Within PET-OMAD-S+D3(BJ) (machine-learned potential), K4ZnP2 (space group C2221) (biaxial ε∥ = +3%, (001) plane) is found to have a volume per atom of 29.6 Å³ per atom. As measured, unstrained K4ZnP2 (R-3m) has a volume of 34.53 Å³/atom (diffraction). Within DFT-PBEsol, WOS (space group Cmmm) is found to have a volume per atom of 14.1 Å³ per atom. Within DFT-PBEsol, TaTiSi2 (space group Pmc21) is found to have a volume per atom of 14.7 Å³ per atom. ordered MoS1.5Te0.5 (space group P-6m2) was studied in PBE+D3(BJ), where its volume per atom equals 18.8 Å³ per atom. MgZn2O3 (space group P63mc) (at a pressure of 3 GPa) was studied in rigid-ion Morse (force field), where its volume per atom equals 11.5 Å³ per atom. WC-type MoN (biaxial ε∥ = -1.5%, (0001) plane) was studied in DFT-PBEsol, where its volume per atom equals 9.7 Å³ per atom. In experiments on unstrained MoN (P63mc), the volume is 10.01 Å³/atom (diffraction). Within DFT-PBE, Si-III is found to have a volume per atom of 18.5 Å³ per atom. In the lab, Si (Ia-3) shows a volume of 18.26 Å³/atom (diffraction). Within DFT-PBE, HfTi5N6 (space group P-31m) is found to have a volume per atom of 10.3 Å³ per atom. Within DFT (LDA), Nb3Mo3Co7 (space group R3m) is found to have a volume per atom of 12.4 Å³ per atom. Within GFN1-xTB (tight binding), zinc-blende Si0.5Ge0.5 (space group F-43m) (biaxial ε∥ = +0.75%, (001) plane) is found to have a volume per atom of 23.3 Å³ per atom. Within SCAN, HAlO2 (space group Pmn21) (at 10 GPa) is found to have a volume per atom of 6.7 Å³ per atom. In experiments on HAlO2 (Pmn21) at ambient pressure, the volume is 7.05 Å³/atom (diffraction). Within DFT-PBE, InAl7N8 (space group P3m1) is found to have a volume per atom of 11.3 Å³ per atom. Within PET-MAD-S 1.6 (machine-learned potential), cubic LaTiO3 (space group Pm-3m) (+2.4% biaxial strain in the (001) plane) is found to have a volume per atom of 12.5 Å³ per atom. In the lab, unstrained LaTiO3 (Pm-3m) shows a volume of 12.05 Å³/atom (diffraction). Within PET-OMat-S (machine-learned potential), GeBiGaS4 (space group I-4m2) is found to have a volume per atom of 22.3 Å³ per atom. Hf3ZrS8 (space group P-4m2) was studied in SevenNet-l3i5 (machine-learned potential), where its volume per atom equals 20.8 Å³ per atom. ordered RuPtGe0.5Si1.5 (space group Pm) was studied in DFT-PBE, where its volume per atom equals 14.8 Å³ per atom. Within r2SCAN+D3(BJ), ordered W0.75Mo0.25S0.5Te1.5 (space group Pm) (under uniaxial strain of -3.6% in the [100] direction) is found to have a volume per atom of 24.0 Å³ per atom. Sr2PdO3 (space group Immm) (biaxial ε∥ = +0.75%, (100) plane) was studied in DFT-r2SCAN, where its volume per atom equals 15.3 Å³ per atom. Experiment gives unstrained Sr2PdO3 (Immm) a volume of 15.10 Å³/atom (diffraction). Within DFT-r2SCAN, TaNbO4 (space group Pmmm) (-0.5% uniaxial strain along [010]) is found to have a volume per atom of 11.8 Å³ per atom. Within MACE-MPA-0 (machine-learned potential), SnSSe (space group Cc) (under uniaxial strain of -0.8% in the [010] direction) is found to have a volume per atom of 31.1 Å³ per atom. Within PET-MAD-S 1.6 (machine-learned potential), Sr3Zr3Sn2C2 (space group P-4m2) is found to have a volume per atom of 23.5 Å³ per atom. Within DFT-PBEsol, MgNbO3 (space group Pm-3m) is found to have a volume per atom of 12.3 Å³ per atom. YOI (space group P4/nmm) was studied in PBE+D3(BJ), where its volume per atom equals 23.2 Å³ per atom. KLi4NbO5 (space group P-1) (-1.5% biaxial strain in the (001) plane) was studied in DFT-PBEsol, where its volume per atom equals 10.6 Å³ per atom.